| Formula | Space group | Case | experiment | Method | Remark | Result |
|---|---|---|---|---|---|---|
| rhombohedral cesium sodium bismuth bromide CsNa$_{2}$BiBr$_{6}$ | R3 | - | - | HSE06 | - | calculated electronic band gap 4.4 eV |
| BaMg2P2O8 | P-3 | on the lattice of SrMg2P2O8 | - | r2SCAN | - | average nearest-neighbor distance ⟨d$_{NN}$⟩ 1.661 Å; Ba-site bond length averaged over the 6 nearest neighbours 2.680 Å |
| cubic copper bismuth sulfide Cu$_{3}$BiS$_{4}$ | P-43m | - | - | HSE06 | - | B$_{0}$ 70 GPa |
| tetragonal RaAuTeF | P4/nmm | - | - | WC | - | effective mass of electrons 0.31 mₑ |
| rhombohedral Pb$_{4}$GeCSn$_{2}$ | R3m | - | - | rev-vdW-DF2 | - | formation energy from the elements 0.6 eV/atom |
| Ca2STe | P4/mmm | - | - | PBEsol | without LO-TO splitting | highest phonon wavenumber at q = 0 (without LO–TO splitting) 240 1/cm |
| trigonal GaAlBP$_{3}$ | P3m1 | +1.5% (0001) biaxial strain, out-of-plane dimension fixed | - | rSCAN | - | strain energy per atom 5.512 meV per atom; mean in-plane normal stress in the tension-positive convention 3.331 GPa |
| hexagonal potassium zinc phosphide KZnP | P6$_{3}$/mmc | - | volume = 24.48 Å³/atom (diffraction) | PBEsol | - | volume per atom 24 Å³ per atom |
| tetragonal ordered Li$_{0.5}$Na$_{0.5}$Cl | I-42d | - | - | TASK | - | calculated E$_{g}$^dir 8.875 eV |
| monoclinic barium cobalt copper oxide Ba$_{4}$CoCuO$_{6}$ | C2/m | - | - | HISS | doubtful: the cell and its end members may not have kept one structure | ΔE$_{mix}$ vs. Immm Ba$_{2}$CuO$_{3}$ and Immm Ba$_{2}$CoO$_{3}$ -59.67 meV per atom |
| In3GaTe2Se2 | R3m | +0.75% shear strain between [1-100] and [11-20] | - | HSE06+D3(BJ) | - | calculated E$_{g}$^dir 0.524 eV; strain energy per atom 0.130 meV per atom; σ$_{shear}$ 0.186 GPa |
| monoclinic SiO$_{2}$ | C2 | biaxial ε$_{∥}$ = -0.8%, (010) plane | unstrained SiO2 (amorphous): band gap = 9.3 eV (photoconductivity) | HISS | - | calculated electronic band gap 8.5 eV |
| hexagonal scandium aluminum carbide Sc$_{3}$AlC | P6$_{3}$/mmc | - | - | r2SCAN | - | mean density of states in a window of roughly ±0.2 eV centred on E$_{F}$ 0.277 states/eV per atom |
| tetragonal lithium indium selenide LiInSe$_{2}$ | I-42d | constrained to the LiGaSe$_{2}$ lattice | LiInSe2 (Pna21): refractive index = 2.2566 (single crystal, at 10000 nm, greatest principal value, as-grown crystal, n_Z) | PBEsol | - | wavenumber of the lowest-lying optical phonon at the Brillouin zone centre (negative if imaginary) 45.14 1/cm; mean high-frequency relative permittivity 6.260; orientationally averaged refractive index in the long-wavelength limit 2.502; refractive index difference n$_{e}$ − n$_{o}$ 0.019 |
| rhombohedral potassium rubidium zinc arsenide K$_{3}$RbZnAs$_{2}$ | R3m | - | - | SevenNet-0 (machine-learned potential) | - | c$_{44}$ 5.13 GPa; Poisson's ratio (Voigt–Reuss–Hill average) 0.298; aggregate compressional wave velocity V$_{P}$ 2.953 km/s; transverse wave speed c$_{T}$ in a polycrystalline solid 1.584 km/s; θ$_{D}$^el 155.6 K |
| ScCuSnS3 | P21/m | on the lattice of YCuSnS3 | - | SevenNet-l3i5 (machine-learned potential) | - | wavenumber of the lowest-lying optical phonon at the Brillouin zone centre (negative if imaginary) 43.96 1/cm |
| rhombohedral sodium silver gallium chloride NaAg$_{2}$GaCl$_{6}$ | R3 | - | - | PBEsol | - | wavenumber of the lowest-lying optical phonon at the Brillouin zone centre (negative if imaginary) 36.06 1/cm; mean high-frequency relative permittivity 3.897; orientationally averaged refractive index in the long-wavelength limit 1.974 |
| tetragonal tantalum palladium nickel germanide TaPdNi$_{2}$Ge$_{2}$ | P4mm | - | - | SevenNet-0 (machine-learned potential) | - | formation energy from the elements -0.4 eV/atom |
| NbVPt8 | Cmmm | on the lattice of NbVAu8 | - | LDA | - | mean density of states in a window of roughly ±0.2 eV centred on E$_{F}$ 1.367 states/eV per atom |
| Ga5P3Se3 | Pmm2 | - | - | HLE17 | - | harmonic mean of the directional hole effective masses 0.823 mₑ |
| trigonal intermetallic Ru$_{2}$CuAl$_{9}$ | P-3m1 | - | - | HSE06 | - | calculated electronic band gap 0.0 eV |
| tetragonal intermetallic BaAu$_{2}$Ga$_{2}$ | I4/mmm | - | - | r2SCAN | - | unit-cell edge length a 4.579 Å; c-axis lattice parameter 11.07 Å; mass density 9.599 g/cc; average nearest-neighbor distance ⟨d$_{NN}$⟩ 2.815 Å |
| hexagonal zirconium gallium tin carbide Zr$_{4}$GaSnC$_{2}$ | P-6m2 | - | - | HSE06 | - | formation energy from the elements -0.9 eV/atom |
| trigonal rubidium lithium tin chloride RbLiSnCl$_{6}$ | P312 | biaxial ε$_{∥}$ = +0.8%, (0001) plane | - | PET-OMat-S+D3(BJ) (machine-learned potential) | - | strain energy per atom 0.309 meV per atom; mean in-plane normal stress in the tension-positive convention 0.210 GPa |
| cubic tungsten telluride W$_{3}$Te | Pm-3n | - | - | HSEsol+SOC | - | mean density of states in a window of roughly ±0.2 eV centred on E$_{F}$ 0.517 states/eV per atom |
| orthorhombic SiGe$_{3}$S$_{4}$Se$_{4}$ | Imm2 | - | - | rev-vdW-DF2 | doubtful | harmonic mean of the directional hole effective masses 1.015 mₑ |
| orthorhombic ordered VMo$_{0.5}$W$_{0.5}$ | Pmmm | - | - | RPA@r2SCAN | - | ΔE$_{mix}$ vs. Cmmm VMo and Cmmm VW -4.176 meV per atom |
| tetragonal YAlSbAsO$_{8}$ | I-4m2 | - | - | TASK | - | harmonic mean of the directional hole effective masses 1.792 mₑ |
| tetragonal barium vanadium phosphide BaV$_{2}$P$_{2}$ | I4/mmm | - | - | r2SCAN | - | mean density of states in a window of roughly ±0.2 eV centred on E$_{F}$ 0.621 states/eV per atom; Drude plasma energy ħω_p averaged over directions 3.179 eV; ħω_p,ab 3.621 eV; ħω_p,c 2.022 eV; orientation-averaged ρλ product 17.71 10⁻¹⁶ Ω m²; ρλ figure of merit for basal-plane transport 14.18 10⁻¹⁶ Ω m² |
| orthorhombic Cu$_{2}$HgPbSe$_{2}$Te$_{2}$ | Fmm2 | - | - | PBEsol | - | θ$_{D}$^el 164.5 K |
| AuGe2SiP4 | Fmm2 | - | - | r2SCAN | doubtful: the cell's symmetry or starting geometry may have kept it from a lower structure | unit-cell edge length a 7.908 Å; b lattice parameter 7.938 Å; c-axis lattice parameter 10.34 Å; Au-site bond length averaged over the 4 nearest neighbours 2.427 Å |
| rhombohedral ordered SnSe$_{0.5}$Te$_{0.5}$ | R-3m | - | - | HSEsol | - | calculated electronic band gap 0.0 eV |